First-principles data

crystal	space group	system	functional	result	measured
GaIr3	P63/mmc, #194	-	DFT (r2SCAN)	density 18.85 g/cm³; formation energy ΔEcp relative to the most competing phases 162 meV per atom; cohesive energy (E_coh) 6.09 eV/atom; density of states at the Fermi energy 0.65 per eV per atom	-
NaSi6N4	Cc, #9	neutral Vac_N center	DFT (r2SCAN)	total magnetic moment change ΔM upon vacancy formation 0.00 μB	-
M-TaYO4	-	-	DFT (r2SCAN)	formation energy -3.56 eV/atom	formation enthalpy -2067 kJ/mol (powder, 298 K, oxide melt solution calorimetry)
NiB144O23	P3m1, #156	-	DFT (r2SCAN)	formation energy -0.71 eV/atom	-